DFT results

When the (11-20) face of hafnium molybdenum nitride HfMoN2 in P-6m2, hexagonal (7.3 Å thick layer) is calculated with DFT (PBEsol), the E_vac − EF is 4.09 eV.
We ran PW91 on fcc Pd (111) (11.2 Å thick layer) and found that its E_vac − EF is 5.35 eV. In the lab, it shows a work function of 5.55 eV ((111) face).
We ran vdW-DF-C09 on a thin (10-10)-oriented layer of BaMg2 intermetallic (around 11 angstroms thick, outermost magnesium swapped out for cadmium) and found that its E_vac − EF is 1.38 eV.
We ran DFT (PBE) on the (101) surface of SrFe2As2 in I4/mmm (7.5 Å film) (remark: doubtful) and found that its E_vac − EF is 3.45 eV.
We ran DFT-LDA on a thin (101)-oriented layer of hafnium silicide Hf2Si (around 10 angstroms thick, outermost silicon swapped out for aluminum) and found that its E_vac − EF is 3.97 eV.
We ran DFT (PBEsol) on the (010) face of CaHfPt2 intermetallic in Amm2, orthorhombic (6.8 Å thick layer) and found that its E_vac − EF is 2.91 eV.
When the (100) face of iridium tin oxide IrSnO4 in Cmmm, orthorhombic (6.6 Å thick layer) is calculated with DFT (PBE), the E_vac − EF is 6.15 eV.
We ran DFT (PBE) on the (110) face of niobium phosphide NbP in I4_1md, tetragonal (5.9 Å thick layer) and found that its E_vac − EF is 3.79 eV.
When a thin (010)-oriented layer of titanium silicide TiSi (approximately 8 Å thick) is calculated with r2SCAN meta-GGA, the E_vac − EF is 3.53 eV.
When the (10-10) face of Au2CuSn3 intermetallic in P-3m1, trigonal (11.1 Å thick layer) is calculated with vdW-DF-cx, the E_vac − EF is 4.28 eV.
When a thin (001)-oriented layer of Pb (around 7 angstroms thick, outermost lead swapped out for antimony) is calculated with BLYP, the E_vac − EF is 4.50 eV.
When the (110) surface of Fe2CoPd in P4/mmm (3.8 Å film) is calculated with DFT (PBE), the E_vac − EF is 4.35 eV.
When the (0001) surface of dhcp Co in P63/mmc (4.0 Å film) is calculated with DFT (PBE), the E_vac − EF is 5.03 eV. When Co (hcp, P63/mmc) is measured, the work function is 5.1 eV ((0001) face, 300 K, photoemission).
When Ti2PBr (11-20) in P-6m2, hexagonal (6.7 Å thick layer) is calculated with DFT (PBE), the E_vac − EF is 3.65 eV.
When marcasite-type RuSb2 (100) in Pnnm, orthorhombic (6.0 Å thick layer) is calculated with revPBE, the E_vac − EF is 4.41 eV.
When the (001) face of CaBi2 intermetallic in Cmcm, orthorhombic (6.8 Å thick layer) is calculated with r²SCAN+D3(BJ), the E_vac − EF is 3.98 eV.
When As substituting for S in a sheet of TiSSe (1 in 12) is calculated with DFT (PBE) (remark: doubtful), the E_vac − EF is 5.47 eV.
We ran PBE+D3 on the (100) face of lead tin oxide PbSn3O8 in Cmmm, orthorhombic (3.4 Å thick layer) (remark: doubtful) and found that its E_vac − EF is 5.83 eV.
When the (0001) surface of hcp Ag in P63/mmc (7.0 Å film) is calculated with PBE+D3(BJ) (remark: doubtful: the k-mesh, or the interpolation on it, may be too coarse), the E_vac − EF is 4.62 eV. Measurements on Ag (phase not stated) find a work function of 4.3 eV (average of many determinations).
We ran revPBE on C49 TiSi2 (001) in Cmcm, orthorhombic (8.9 Å thick layer) and found that its E_vac − EF is 4.40 eV. When TiSi2 (Fddd) is measured, the work function is 3.95 eV.
We ran BLYP on the (101) face of lanthanum manganese silicide LaMn2Si2 in I4/mmm, tetragonal (11.1 Å thick layer) and found that its E_vac − EF is 4.23 eV.
When TiGeSi (110) in Fdd2, orthorhombic (10.6 Å thick layer) is calculated with optB86b-vdW, the E_vac − EF is 4.42 eV.
We ran DFT (PBE) on the (11-20) face of Au6Cu intermetallic in R-3m, rhombohedral (7.3 Å thick layer) and found that its E_vac − EF is 4.98 eV.
We ran DFT-LDA on a thin (100)-oriented layer of WIr intermetallic (approximately 11 Å thick) and found that its E_vac − EF is 5.32 eV.